Simulation summary

| Crystal | Space group | System | Method | Remark | Result | experimental value |
|---|---|---|---|---|---|---|
| InAs | C2/m, monoclinic | - | TPSS | - | volume 22.6 Å³ per atom | InAs (F-43m): volume = 27.79 Å³/atom (diffraction) |
| Ba₂H₃NO₆ | P-62m, hexagonal | cell parameters taken from Sr₂H₃NO₆ | r²SCAN | - | hole mass (harmonic mean over directions) 1.079 m_e | - |
| Nb₃TaAs₂Sb₂ | Cm, monoclinic | - | PBE | - | volume 19.5 Å³ per atom | - |
| hexagonal W₃NaO₉ | P6/mmm, hexagonal | - | LDA | - | density of states within about 0.4 eV of the Fermi level 0.145 states/eV per atom | - |
| ZnNiLa₂S₆ | R-3, rhombohedral | - | WC | - | density of states at the Fermi level 0.427 states/eV per atom | - |
| PbMgO₂ | P4mm, tetragonal | - | LDA | - | mean electron mass 0.38 electron masses | - |
| ordered NiGe₀.₂₅Si₀.₇₅ | Pm, monoclinic | - | PET-OMat-S (machine-learned potential) | - | bulk modulus 156 GPa | - |
| Ag₃Au | Pmmn, orthorhombic | -2.4% strain applied along the [010] axis | PET-OMat-S (machine-learned potential) | - | energy relative to the unstrained cell 3.149 meV/atom; uniaxial stress, positive in tension -2.368 GPa | - |
| AlN | Fm-3m, cubic | (111)-plane biaxial strain: +1% | PBE | - | volume 8.6 Å³ per atom | unstrained AlN (P63mc): volume = 10.43 Å³/atom (diffraction) |
| Zr₂As₂ClBr | - | 2D form | PBE | doubtful: it includes the strain energy of another functional's geometry | energy of formation -1.02 eV per atom | - |
| GaY₃N₄ | R-3m, rhombohedral | - | PBE | - | volume 13.5 Å³ per atom | - |
| B₃P₂As | I-4m2, tetragonal | -0.5% strain applied along the [100] axis | GFN1-xTB (tight binding) | - | volume 12.3 Å³ per atom | - |
| ordered Ta₀.₅Nb₀.₅Si | R-3m, rhombohedral | at a pressure of 12 GPa | PBEsol | - | density of states within about 0.2 eV of the Fermi level 0.608 states/eV per atom; mean Fermi velocity 5.237 10⁵ m/s | - |
| NiO | R-3m, rhombohedral | - | PBEsol+U | - | bulk modulus 226 GPa | bulk modulus = 203 GPa (powder, synchrotron x-ray diffraction to 8 GPa) |
| La2ScFeO6 | P4/mmm | - | PBE | doubtful | largest spin moment on one atom 2.174 μB | - |
| InAl₂N₃ | Immm, orthorhombic | - | PBE | - | shear modulus (Hill average) 131.2 GPa; Young's modulus (Hill average) 325.8 GPa; Poisson's ratio (Hill average) 0.241; longitudinal speed of sound in a polycrystal 8.157 km/s; transverse speed of sound in a polycrystal 4.762 km/s | - |